Crystal; Symmetry; System; Method; Remark; Top optical phonon [cm-1]; measured
orthorhombic PdV5; Cmmm, no. 65; -; MACE-MPA-0 (machine-learned potential); without LO-TO splitting; 249; -
orthorhombic ordered Sn0.5Ge0.5; Imm2, no. 44; +3.38% shear strain between [010] and [100]; r2SCAN; without LO-TO splitting; 250; -
tetragonal PdV2; P4/nmm, no. 129; at 4 GPa; r2SCAN; without LO-TO splitting; 342; -
orthorhombic CaF2; Pnnm, no. 58; -; PBEsol; without LO-TO splitting; 427; CaF2 (fluorite, Fm-3m): highest zone-centre phonon 320 cm⁻¹ (Raman spectroscopy)
tetragonal Zn3Au4; I4/mmm, no. 139; -; PBEsol; without LO-TO splitting; 172; -
fluorite-type NiSi2; -; -1.5% biaxial strain in the (110) plane; r2SCAN; without LO-TO splitting; 358; -
tetragonal AgFr2SbBr2Cl4; I4/mmm, no. 139; -; PBEsol; without LO-TO splitting; 241; -
orthorhombic ZnY2Si2; Immm, no. 71; -; HSE12s; without LO-TO splitting; 378; -
Cs2LiBiCl6; Fm-3m; -; HSE06; without LO-TO splitting; 269; -
tetragonal Pd2YGe2; I4/mmm, no. 139; +1% uniaxial strain along [100], other dimensions held; HSE06; without LO-TO splitting; 262; -
Cr3Si-type Nb3Sb; -; -; PBEsol; without LO-TO splitting; 249; highest zone-centre phonon 257 cm⁻¹ (single crystal, 283 K, Raman scattering)
rhombohedral In2Al3As4Bi; R3m, no. 160; -; r2SCAN; without LO-TO splitting; 371; -
rhombohedral Ca4As2HBr; R-3m, no. 166; -; PBEsol; without LO-TO splitting; 664; -
Hg2MgZn3S6; Cm; +2.25% shear strain between [001] and [010]; HSE06; without LO-TO splitting; 357; -
tetragonal AgRh2Zr; P4/mmm, no. 123; -; HSE06; without LO-TO splitting; 212; -
monoclinic SnAg5; C2, no. 5; -; HSE06; "doubtful: this method may have relaxed the cell to another structure than the given one; without LO-TO splitting"; 153; -
InScY4Sb6; Cm; -; PBEsol; without LO-TO splitting; 210; -
trigonal Ti2N; P-3m1, no. 164; +2.4% shear strain between [11-20] and [1-100]; LDA; without LO-TO splitting; 630; -
rhombohedral ZnSe; R3m, no. 160; +1% biaxial strain in the (0001) plane; PET-OMat-S (machine-learned potential); without LO-TO splitting; 223; unstrained ZnSe (zinc blende, F-43m): highest zone-centre phonon 205 cm⁻¹ (powder, 300 K, Raman scattering)
orthorhombic LiHS; Ama2, no. 40; on the lattice of LiHSe; HSE06; without LO-TO splitting; 2685; -
Mg2GeO4; Imma; at 8 GPa; r2SCAN; without LO-TO splitting; 839; Mg2GeO4 (Fd-3m) at ambient pressure: highest zone-centre phonon 777 cm⁻¹ (powder, Raman)
GaAlBSb3; Imm2; -; PET-MAD-S 1.6 (machine-learned potential); without LO-TO splitting; 508; -
tetragonal Mg2Be2SeTe3; P-4m2, no. 115; on the lattice of Be2Mg2STe3; HSE06; without LO-TO splitting; 507; -
CaMg3O4; Cmmm; -; r2SCAN; without LO-TO splitting; 597; -